DFT results

Compound  Space group  Case  Theory  Remark  Result  experiment
6H-silicon carbide  -  uniaxial [11-20] strain of +1%  GLLB-SC  doubtful: the k-points may have missed a band edge, or a crossing of bands  CBM effective mass 0.50 m0  unstrained SiC (6H, P63mc): electron mass 0.69 m_e
InSbSeTe2  -  2D form, at the lattice parameters of BiSbSeTe2  HSE06@PBE  -  theoretical minimum direct energy gap 1.270 eV  -
tetragonal Ti2PbSrO6  P4/mmm  under biaxial strain of +1.5% in the (001) plane  DFT (PBE)  doubtful: the result may have an error that comes from the set-up or the analysis  CBM effective mass 0.67 m0  -
orthorhombic K2TeOF4  Cmcm  under 4.5 GPa pressure  PBE+D3  -  CBM effective mass 2.02 m0  -
hexagonal indium monotelluride  P6_3/mmc  -  r2SCAN+rVV10+SOC  -  atomic volume 36 Å^3/atom  InTe (Fm-3m): volume 29.22 Å³/atom (diffraction)
CsCl-type cesium bromide  Pm-3m  -  PET-OMAD-S (machine-learned potential)  -  atomic volume 38 Å^3/atom  -
hexagonal palladium(II) sulfide  P6_3mc  -  DFT (PBE)  -  ρ 5.883 g cm⁻³; mean distance to the closest neighbouring atom 2.347 Å; cell parameter a 3.622 Å; cell parameter along the c axis 6.881 Å; shortest interatomic distance involving Pd 2.347 Å  PdS (P42/m): density 6.6 g/cm³ (298 K)
FeNi2  I4/mmm  +0.8% biaxial strain in the (001) plane  EAM (force field)  -  atomic volume 11 Å^3/atom  -
rhombohedral BiSbSe3  R3m  -  r2SCAN+rVV10  -  CBM effective mass 0.14 m0  -
Pd4Sn2Si3  Amm2  on the lattice of Pd4Ge2Si3  DFT (r2SCAN)  -  mean distance to the closest neighbouring atom 2.427 Å; average Sn-site bond length (11 nearest neighbors) 2.917 Å  -
tetragonal Ga2Ti2LaSb  P4mm  under 2 GPa pressure  DFT (PBE)  -  cell parameter a 4.096 Å; cell parameter along the c axis 7.803 Å; ρ 6.290 g cm⁻³; mean distance to the closest neighbouring atom 2.784 Å; average La-site bond length (5 nearest neighbors) 3.131 Å  -
monoclinic Al2GaBP4  Pm  -  MACE-MPA-0+D3(BJ) (machine-learned potential)  -  heat of formation -0.3 eV per atom  -
Al2CS  R3m  +1% uniaxial strain along [1-100]  PET-OMAD-S (machine-learned potential)  -  atomic volume 15 Å^3/atom  -
CrNbO4  I-4m2  -0.5% biaxial strain in the (110) plane  DFT (r2SCAN)  -  total magnetic moment per atom 0.5 μ_B/atom  -
rhombohedral GaBPSb  R3m  -  MACE-MPA-0 (machine-learned potential)  -  compression modulus 53 GPa  -
rock salt strontium telluride  Fm-3m  -  HSE06@PBE  -  theoretical minimum direct energy gap 3.228 eV  smallest direct gap 3.6 eV (optical spectroscopy)
orthorhombic NbTa2AsO10  Amm2  under biaxial strain of +3% in the (001) plane  optB88-vdW  -  theoretical minimum direct energy gap 2.627 eV  -
tetragonal LaSiGeTaO8  I-4m2  under biaxial strain of -1.5% in the (100) plane  DFT (PBE)  -  hole effective mass (harmonic mean over directions) 4.249 m0; E_strain 7.676 meV per atom; mean in-plane stress (negative in compression) -6.685 GPa  -
monoclinic Ti2WHfSi4  Pm  -  PET-OMat-S (machine-learned potential)  -  atomic volume 15 Å^3/atom  -
monoclinic GeZr2O6  C2  -  DFT (PBE)  -  compression modulus 7 GPa  -
tetragonal zirconium silicon sulfide  P4/nmm  under biaxial strain of +2.4% in the (001) plane  DFT (r2SCAN)  -  frequency of the lowest Γ-point optical mode (negative values denote imaginary frequencies) 122.9 cm-1  -
orthorhombic silicon dioxide  Ima2  under biaxial strain of +0.5% in the (001) plane  PET-OMat-S (machine-learned potential)  -  E_strain 0.359 meV per atom; mean in-plane stress (negative in compression) 0.601 GPa  -
tetragonal YLaMgO4  I4mm  -  LDA (VWN)  -  hole effective mass (harmonic mean over directions) 1.432 m0  -
tetragonal ordered CdSe0.25Te0.75  I-42m  at the lattice parameters of Hg4SeTe3  DFT (PBEsol)  -  CBM effective mass 0.05 m0  -